DFT results

At the optB88-vdW level, Bi2O2Te (bismuth oxytelluride) (R3m, No. 160) (P = 6 GPa) shows a volume of 20.5 Å³ per atom.

At the DFT-LDA level, LiYCu4 (F-43m, No. 216) shows a volume of 13.9 Å³ per atom.

According to PET-MAD-S 1.6 (machine-learned potential), GeTeO4 (Cmmm, No. 65) (P = 10 GPa) has a volume of 11.4 Å³ per atom.

At the EAM (force field) level, FePt3 (P4/mmm, No. 123) (+1% isotropic strain within the (001) plane) shows a volume of 14.0 Å³ per atom. When unstrained FePt3 (Pm-3m) is measured, the volume is 14.42 Å³/atom (diffraction).

According to SevenNet-l3i5 (machine-learned potential), Mg2AuCu3 (R-3m, No. 166) (-0.75% isotropic strain within the (0001) plane) has a volume of 15.5 Å³ per atom.

According to SevenNet-0 (machine-learned potential), Pb2ZrTiO6 (lead zirconate titanate 50/50) (Amm2, No. 38) has a volume of 14.4 Å³ per atom.

According to PET-OMAD-S (machine-learned potential), GeTiN2 (R-3m, No. 166) (P = 15 GPa) has a volume of 9.6 Å³ per atom.

At the MACE-MPA-0 (machine-learned potential) level, Sr2ScTaO6 (C2/c) (+0.5% biaxial strain in the (001) plane) shows a volume of 13.6 Å³ per atom.

According to GFN1-xTB (tight binding), SiSn (R-3m, No. 166) (-1% isotropic strain within the (11-20) plane) has a volume of 27.0 Å³ per atom.

According to rSCAN, Cd5SSe4 (R3m, No. 160) (+3% isotropic strain within the (001) plane) has a volume of 29.2 Å³ per atom.

At the MACE-MPA-0 (machine-learned potential) level, CdZnSeS (Pmm2, No. 25) (-3% isotropic strain within the (001) plane) shows a volume of 24.2 Å³ per atom.

At the r²SCAN level, SnO2 (P6222) shows a volume of 22.8 Å³ per atom. Measurements on SnO2 (P42/mnm) find a volume of 11.91 Å³/atom (diffraction).